Computed values

| Formula | Space group | System | Method | Remark | Result | experimental value |
|---|---|---|---|---|---|---|
| CdPt3O6 | Cmmm | - | r²SCAN | - | calculated gap's slope with the logarithm of the volume -2.79 eV; gap's slope with pressure 12.8 meV per GPa; calculated least direct gap's slope with the logarithm of the volume -2.75 eV | - |
| Sc2GaSn3 | I41/amd | - | r²SCAN | - | volume 22.1 Å³ per atom | - |
| rhombohedral aluminum carbide | R-3m | - | evGW0 from r²SCAN | - | least direct gap by evGW0 3.20 eV | - |
| Cu5FeO8 | F-43m | - | r²SCAN+U | without scattering by spins | lattice thermal conductivity along a at 300 K by the Boltzmann equation in r2SCAN+U 14.52 W/(m K); lattice thermal conductivity along b at 300 K by the Boltzmann equation in r2SCAN+U 14.52 W/(m K); lattice thermal conductivity along c at 300 K by the Boltzmann equation in r2SCAN+U 14.52 W/(m K); lattice thermal conductivity in its best direction at 300 K by the Boltzmann equation in r2SCAN+U 14.52 W/(m K); mean lattice thermal conductivity with one isotope of each element at 300 K by the Boltzmann equation in r2SCAN+U 14.61 W/(m K) | - |
| ordered CuTe0.5Se1.5 | Cc | - | HSE06 | - | magnetic moment 0.00 μB per atom | - |
| PdTiF6 | R-3 | - | r²SCAN | - | bulk modulus 21 GPa | - |
| rhombohedral BaTiO3 | R3m | - | HSE06 | - | calculated band gap 4.11 eV | BaTiO3 (perovskite, P4mm): band gap 3.3 eV (approximate) |
| NiTiTeO6 | P42nm | temperature: 300 | Boltzmann equation in r²SCAN+U | without scattering by spins | mean lattice thermal conductivity in r2SCAN+U at 300 K 15.65 W/(m K); lattice thermal conductivity in its worst direction at 300 K by the Boltzmann equation in r2SCAN+U 15.54 W/(m K); ratio of the best direction's lattice thermal conductivity to the worst's at 300 K by the Boltzmann equation in r2SCAN+U 1.01 | - |
| Ca2Cu(PO4)2 | P-1 | - | r²SCAN+U | - | volume 12.8 Å³ per atom | - |
| Zr2Ti3Si4 | P21/c | - | r²SCAN | - | density 4.99 g/cm³; energy above competing phases -76 meV/atom; cohesive energy 5.86 eV/atom; states at Fermi level 0.56 per eV per atom | - |
| CoFeS4 | P21/c | - | r²SCAN | - | largest atomic moment 1.10 μB; magnetisation 0.14 T; size of the spin polarisation at Fermi level 100 %; lead of parallel spins over the best other order 18 meV per magnetic atom | - |
| AsSe2 | P-3m1 | - | r²SCAN+rVV10 | - | bulk modulus 37 GPa | - |
| half-Heusler LiAuSb | - | - | r²SCAN | - | formation energy -0.34 eV per atom | - |
| Sn6SiO8 | P63mc | - | r²SCAN | - | magnetic moment 0.00 μB per atom | - |
| cubic cadmium selenide | F-43m | - | a calculation of effective masses (r²SCAN on HSE06's structure, without spin-orbit coupling) | or more | electrons' least distance to the next band, among the states near their edge 5.00 eV; electrons' distance to the next band at their edge 5.00 eV | - |
| Ca2Au6Ge3 | R-3c | - | phonons alone in r²SCAN, at 300 K | - | mean free path of electrons at 300 K in r2SCAN 2.9 nm | - |
| Nd3S4 | I4/mmm | - | r²SCAN, at 300 K with vibrations | - | volume at 300 K with vibrations by r2SCAN 26.99 Å³ per atom | Nd3S4 (I-43d): volume 22.13 Å³/atom (diffraction) |
| Sc3Ge2S | Immm | - | r²SCAN | - | formation energy -1.25 eV per atom | - |
| In3S2 | R-3m | spin-orbit: if heavy | r²SCAN | - | logarithmic mean energy of the phonons that couple 9.0 meV; London penetration depth without defects in r2SCAN, with any correction for spin-orbit coupling 83 nm; coherence length without defects in r2SCAN, with any correction for spin-orbit coupling 611 nm; spread of the superconducting gap over the Fermi surface in r2SCAN, with any correction for spin-orbit coupling 22 %; product of λ and the phonons' mean square energy in r2SCAN, with any correction for spin-orbit coupling 101 meV² | - |
| Sc2SiTe | P63/mmc | temperature: 300, grain: 20 | Boltzmann equation in the hybrid HSE06 | without scattering by electrons; metallic, and in good metals electrons carry most of the heat; the lattice part leaves out scattering by electrons, so may be too high | mean lattice thermal conductivity at 300 K by the Boltzmann equation in HSE06 7.56 W/(m K); lattice thermal conductivity in its worst direction at 300 K by the Boltzmann equation in HSE06 7.31 W/(m K); ratio of the best direction's lattice thermal conductivity to the worst's at 300 K by the Boltzmann equation in HSE06 1.05; mean lattice thermal conductivity in HSE06 at 300 K in grains of 20 nm 3.03 W/(m K) | - |
| Ca3Cu6Ga5 | Immm | - | r²SCAN | - | bulk modulus 76 GPa | - |
| ordered Hf0.25Zr0.75O2 | P1 | - | HSE06 | - | calculated least direct gap 5.75 eV | - |
| TiSBr | Pmmn | - | rev-vdW-DF2 | - | magnetic moment 0.00 μB per atom | - |
| CaGaGe | P63/mmc | - | r²SCAN | - | resistivity at 300 K of a square wire 8 nm wide in r2SCAN, with any correction for spin-orbit coupling 95.8 μΩ cm; Drude lifetime of the electrons at 300 K in r2SCAN, with any correction for spin-orbit coupling 9.0 fs; phonon-limited resistivity at 77 K by Ziman's formula in r2SCAN, with any correction for spin-orbit coupling 21.43 μΩ cm; plasma energy in r2SCAN, with any correction for spin-orbit coupling 2.24 eV; rise of the phonon-limited resistivity with temperature at 300 K in r2SCAN, with any correction for spin-orbit coupling 0.349 % per K; ratio of the highest to the lowest resistivity by direction 1.91 | - |